SnScSbSe4, two-dimensional (2D) nanosheet
functional: LDA
theoretical minimum direct band gap: 0.820 eV

Al2GaAs3 in P3m1, no. 156, uniaxial [1-100] strain of -0.8%
functional: HSE06@PBE
theoretical minimum direct band gap: 1.892 eV

TiAsCl in P3m1, no. 156, +1% equibiaxial strain in (0001)
functional: PBEsol0
theoretical minimum direct band gap: 2.341 eV

Ruddlesden–Popper Zr2Ba3O7
functional: TPSS
theoretical minimum direct band gap: 3.415 eV

B1 YN
functional: GW (G₀W₀@PBE)
theoretical minimum direct band gap: 1.131 eV
experimental value: smallest direct gap = 1.45 eV (powder, optical absorption edge)

Sb2Se2Te in R-3m, no. 166, +1% equibiaxial strain in (0001)
functional: PBE+D3(BJ)
remark: doubtful: the gap is so narrow that the bands may be crossed or inverted
theoretical minimum direct band gap: 0.113 eV

ordered Sc0.5In0.25Ga0.25N in P21/m, no. 11, -2.4% equibiaxial strain in (001)
functional: PBE0
theoretical minimum direct band gap: 3.204 eV

cubic elpasolite YKCs2F6
functional: rev-vdW-DF2
theoretical minimum direct band gap: 7.096 eV

Ta2O5 in I4/mmm, no. 139
functional: LDA
theoretical minimum direct band gap: 1.586 eV
experimental value: Ta2O5 (Amm2): band gap = 4.0 eV (powder, diffuse reflectance)

SnTiSr2O6 in Pmm2, no. 25, under 5 GPa pressure
functional: HSE06+D3(BJ)-ATM
theoretical minimum direct band gap: 4.269 eV

galena (PbS) in Fm-3m, no. 225
functional: PBEsol
remark: doubtful: the gap is so narrow that the bands may be crossed or inverted
theoretical minimum direct band gap: 0.126 eV
experimental value: smallest direct gap = 0.41 eV (rocksalt, 300 K)

Al2BiYO6 in R32, no. 155, keeping the LaBiAl2O6 lattice
functional: HSE06
theoretical minimum direct band gap: 3.649 eV

Sr4AlTaO8 in C2/m
functional: HSE06
theoretical minimum direct band gap: 4.627 eV

Al2SeS, sheet
functional: WC
theoretical minimum direct band gap: 2.634 eV

NaBrF in I4/mmm, no. 139, under 3 GPa pressure
functional: LDA
theoretical minimum direct band gap: 0.783 eV

Ca2Mg2OF6 in Pmmn, +2% biaxial strain in the (001) plane, other dimensions held
functional: PBE+D3(BJ)
theoretical minimum direct band gap: 4.573 eV

ordered Mo0.5W0.5S2, two-dimensional (2D) nanosheet
functional: GFN1-xTB (tight binding)
theoretical minimum direct band gap: 1.756 eV

ZnSnO2 in P4/nmm, no. 129
functional: HSE06@PBE
theoretical minimum direct band gap: 2.053 eV

ordered In0.25Ga0.75P0.25As0.75 in Pmm2, no. 25, uniaxial [010] strain of -3%
functional: HSE03
theoretical minimum direct band gap: 0.772 eV

Ta3LaO9 in C2/m, no. 12, uniaxial [010] strain of +1%
functional: PBEsol
theoretical minimum direct band gap: 2.418 eV

rutile SnO2 in P42/mnm, no. 136, +1.5% (110) biaxial strain, out-of-plane dimension fixed
functional: PBEsol
theoretical minimum direct band gap: 0.539 eV
experimental value: unstrained SnO2 (tetragonal, P42/mnm): band gap = 3.6 eV

BaSO4 in Cmcm
functional: MS2
theoretical minimum direct band gap: 6.309 eV

stishovite (SiO2) in P42/mnm, no. 136
functional: PBE
theoretical minimum direct band gap: 5.013 eV
experimental value: optical gap = 8.75 eV (single crystal, 290 K, optical absorption threshold)

ordered Mg0.5Zn0.5O in P3m1, no. 156, -2% equibiaxial strain in (0001)
functional: mBJ
theoretical minimum direct band gap: 3.186 eV
experimental value: Mg0.5Zn0.5O (alloy, P63mc): band gap = 4.5 eV (film)